| Compound | Symmetry | System | Theory | Remark | Result | measured |
|---|---|---|---|---|---|---|
| RuIn₃ | #136 | +2% biaxial strain in the (110) plane, other dimensions held | HSE03 | - | calculated lowest direct bandgap 0.844 eV | - |
| HfSn2S5Se | Cm | - | GW (G₀W₀@PBE) | - | calculated lowest direct bandgap 1.622 eV | - |
| Ga₂AlB₂N₅ | #44 | at 4 GPa | HSE06 hybrid DFT | - | calculated lowest direct bandgap 4.216 eV | - |
| Cs₅AuBr₄ | #139 | - | HSE06 hybrid DFT | - | calculated lowest direct bandgap 3.277 eV | - |
| CaBi₂SnO₆ | #146 | +1% uniaxial strain along [11-20], other dimensions held | r2SCAN+D3(BJ)-ATM | - | calculated lowest direct bandgap 3.617 eV | - |
| MoSiGe | P3212 | at 6 GPa | r2SCAN meta-GGA | doubtful: the gap is so narrow that the bands may be crossed or inverted | calculated lowest direct bandgap 0.577 eV | - |
| Be2Hg2STe3 | Pmm2 | -3% biaxial strain in the (001) plane | HSE06 hybrid DFT | - | calculated lowest direct bandgap 0.818 eV; energy difference ΔE with respect to the unstrained lattice 11.37 meV per atom; mean biaxial stress (tension positive) -2.421 GPa | - |
| Cu2GeSe3 | Imm2 | on the lattice of Cu2GeS3 | HSE06 hybrid DFT | doubtful | calculated lowest direct bandgap 0.498 eV | unstrained Cu2GeSe3 (Cc): band gap = 0.81 eV (300 K, optical absorption edge) |
| Ag₂CdGeSe₃Te | #8 | - | HSE06 hybrid DFT | - | calculated lowest direct bandgap 0.709 eV; hole effective mass (harmonic mean over directions) 0.233 m_e | - |
| K2MgH3F | Immm | at 4.5 GPa | DD-PBE0 | - | calculated lowest direct bandgap 6.976 eV | - |
| cassiterite (tin dioxide) | - | - | HSE06 hybrid DFT | - | calculated lowest direct bandgap 2.927 eV | band gap = 3.6 eV (300 K, optical) |
| SiS2 | Pna21 | +1.5% biaxial strain in the (001) plane, other dimensions held | SCAN+rVV10 | - | calculated lowest direct bandgap 3.645 eV | - |
| Al₂SiTe | #122 | +2.25% shear strain between [001] and [100] | HSE06 hybrid DFT | - | calculated lowest direct bandgap 1.552 eV; energy difference ΔE with respect to the unstrained lattice 1.709 meV per atom; τ 0.924 GPa | - |
| Al₆PAs₅ | #156 | - | HSE06 hybrid DFT | - | calculated lowest direct bandgap 2.554 eV | - |
| Na₆Ga₂As₃P | #8 | - | HSE06 hybrid DFT | - | calculated lowest direct bandgap 1.535 eV | - |
| rubidium hexachlorozirconate (Rb₂ZrCl₆) | #148 | - | GGA-PBEsol | - | calculated lowest direct bandgap 3.539 eV | - |
| BiBr3 | C2/m | - | rVV10 | - | calculated lowest direct bandgap 2.443 eV | - |
| Cd2Si2P3As | C2 | - | HISS | - | calculated lowest direct bandgap 2.167 eV | - |
| ordered MgS₀.₅Se₀.₅ | #115 | - | GGA-PBEsol | - | calculated lowest direct bandgap 2.703 eV | - |
| Pb₃CdSSe₃ | #8 | - | RS-DDH+SOC | - | calculated lowest direct bandgap 0.790 eV | - |
| ordered Ge₀.₁₂₅Si₀.₈₇₅ | #156 | - | HSE06 hybrid DFT | - | calculated lowest direct bandgap 1.579 eV | - |
| NaTlS | P3m1 | - | QSGW | - | calculated lowest direct bandgap 2.982 eV | - |
| Rb2AsF5 | I4mm | on the lattice of Cs2AsF5 | DD-PBE0 | - | calculated lowest direct bandgap 9.290 eV | - |
| RbAuC2 | P4/mmm | - | HSE06 hybrid DFT | - | calculated lowest direct bandgap 3.123 eV | - |
| ordered Mg₀.₇₅Cd₀.₂₅O | #44 | on the lattice of Mg3ZnO4 | HSE06 hybrid DFT | - | calculated lowest direct bandgap 3.948 eV | - |
| SnPb₂SiO₈ | #10 | - | PBE0 | - | calculated lowest direct bandgap 2.334 eV | - |
| Li2O | Pnma | -1% uniaxial strain along [010] | HSE06 hybrid DFT | - | calculated lowest direct bandgap 7.609 eV | - |
| HgGaBr4 | P-1 | - | B1WC | - | calculated lowest direct bandgap 3.591 eV | - |
| Mg₄SSe₂Te | #115 | +0.8% uniaxial strain along [110] | r2SCAN0 | - | calculated lowest direct bandgap 3.980 eV | - |
| BaBS₃ | #1 | - | HSE06 hybrid DFT | - | calculated lowest direct bandgap 2.546 eV | - |
| CaZrSe2 | P63/mmc | - | HSE06 hybrid DFT | - | calculated lowest direct bandgap 0.994 eV | - |
| Y₃CuS₆ | #2 | - | MGGAC | - | calculated lowest direct bandgap 0.569 eV | - |